Simulation summary

At the r2SCAN level, Mo₁₄NbTi (space group #65) shows a cell parameter a of 6.314 angstrom, a b of 8.927 angstrom and a lattice constant c of 8.946 angstrom. According to r2SCAN, AgCu (space group #11) has a cell parameter a of 6.826 angstrom, a b of 2.807 angstrom, a lattice constant c of 6.914 angstrom, a density of 9.845 g/cm³, a mean nearest-neighbor separation of 2.580 angstrom and a conventional unit cell angle β of 119.2 degrees. As measured, AgCu (amorphous) has a density of 9.75 g/cm³ (metallic glass). At the r2SCAN level, BaPt (space group #194) (remark: doubtful) shows a cell parameter a of 5.073 angstrom. In experiments on BaPt (P63/mmc), a = 5.057, c = 5.42 Å (293 K, diffraction). At the r2SCAN level, a chromium dopant on a cobalt site (CrCo) in CsCl-type AlCo (1 in 16) (remark: doubtful) shows a cell parameter a of 2.845 angstrom, a mean dopant-site bond length (CN = 8) of 2.537 angstrom and a change in cell volume per atom of 2.288 %. At the r2SCAN level, Zr substituting for La (site 1 of 2) in La3Ru (space group Pnma) (8.33% Zr) shows a cell parameter a of 7.239 angstrom, a b of 10.06 angstrom, a lattice constant c of 6.626 angstrom, a mean dopant-site bond length (CN = 2) of 2.601 angstrom and a change in cell volume per atom of -3.204 %. At the r2SCAN level, Cr₂O₃ (space group #71) (remark: not the ground state) shows a cell parameter a of 2.913 angstrom, a b of 3.907 angstrom, a lattice constant c of 9.109 angstrom, a density of 4.868 g/cm³, a mean nearest-neighbor separation of 1.985 angstrom and a smallest interatomic separation of 1.974 angstrom. Experimentally, Cr2O3 (hexagonal, R-3c) has a density of 5.22 g/cm³ (298 K). According to r2SCAN, an arsenic dopant on a sulfur site (AsS) (site 4 of 4) in MnS₄Y₂ (space group #36) (1 in 16) (remark: not the ground state) has a cell parameter a of 3.799 angstrom, a b of 12.36 angstrom, a lattice constant c of 12.89 angstrom, a mean dopant-site bond length (CN = 4) of 2.739 angstrom and a change in cell volume per atom of 0.220 %. According to r2SCAN, CoPdP (space group P4/nmm) has a cell parameter a of 3.584 angstrom, a lattice constant c of 5.800 angstrom, a density of 8.752 g/cm³, a mean nearest-neighbor separation of 2.238 angstrom and a smallest interatomic separation of 2.197 angstrom. At the r2SCAN level, As₄B₂In₃Sb (space group #1) shows a cell parameter a of 3.964 angstrom, a b of 5.649 angstrom and a lattice constant c of 10.74 angstrom. According to r2SCAN, orthorhombic PdSn has a cell parameter a of 6.144 angstrom, a b of 3.907 angstrom, a lattice constant c of 6.482 angstrom, a density of 9.609 g/cm³, a mean nearest-neighbor separation of 2.664 angstrom and a smallest interatomic separation of 2.664 angstrom. Measurements on it find a = 6.13 Å (oP8, on the paper's own axes). At the r2SCAN level, a niobium dopant on a titanium site (NbTi) (site 1 of 2) in ordered TiIrCoGa₀.₅Al₀.₅ (space group #115) (1 in 8) shows a cell parameter a of 4.251 angstrom, a lattice constant c of 6.021 angstrom, a mean dopant-site bond length (CN = 8) of 2.626 angstrom and a change in cell volume per atom of 0.930 %. According to r2SCAN, GeSeSn₂Te₂ (space group #156) has a cell parameter a of 4.298 angstrom and a lattice constant c of 22.26 angstrom. According to HSE06, Cd₂MgSTe₂ (space group #156) has a cell parameter a of 4.452 angstrom, a lattice constant c of 10.95 angstrom, a density of 4.740 g/cm³, a mean nearest-neighbor separation of 2.674 angstrom and a smallest interatomic separation of 2.541 angstrom. According to r²SCAN+D3(BJ), ordered Ga₀.₈₇₅Al₀.₁₂₅Te₀.₅Se₀.₅ (space group #156) has a cell parameter a of 3.920 angstrom and a lattice constant c of 33.10 angstrom. At the r2SCAN level, Ga3AlP2Sb2 (space group Pm) shows a cell parameter a of 6.706 angstrom, a b of 4.085 angstrom and a lattice constant c of 7.091 angstrom. According to r2SCAN, AgCd₂GaO₄ (space group #39) has a cell parameter a of 6.896 angstrom, a b of 6.855 angstrom, a lattice constant c of 10.17 angstrom, a density of 6.443 g/cm³, a mean nearest-neighbor separation of 1.994 angstrom and an average nearest-neighbor distance around Ag (CN = 4) of 2.337 angstrom.